| compound | symmetry | case | theory | remark | V/N [A^3/atom] | experiment |
|---|---|---|---|---|---|---|
| CoGeNiSi | Pmn2₁ | - | PBE | - | 12.8 | - |
| NbO₂ (niobium dioxide) | P6₃/mmc | - | LDA | - | 11.9 | NbO2 (I41/a): volume 11.72 Å³/atom (diffraction) |
| ferroelectric orthorhombic zirconia | - | - | PBE | - | 11.7 | volume 11.28 Å³/atom (diffraction) |
| rock salt beryllium telluride | - | - | r2SCAN | - | 19.3 | - |
| Al₂Mn₃Ta₃ | R3m | - | PBE | doubtful | 14.6 | - |
| Ge₄TaV | Pmc2₁ | +2% uniaxial strain along [001] | r2SCAN | - | 16.2 | - |
| rock salt cadmium oxide | - | at 12 GPa | PBEsol | - | 12.0 | CdO (Fm-3m) at ambient pressure: volume 12.95 Å³/atom (diffraction) |
| MgNi₄Pb | P6̄m2 | at 10 GPa | PBEsol | - | 12.7 | - |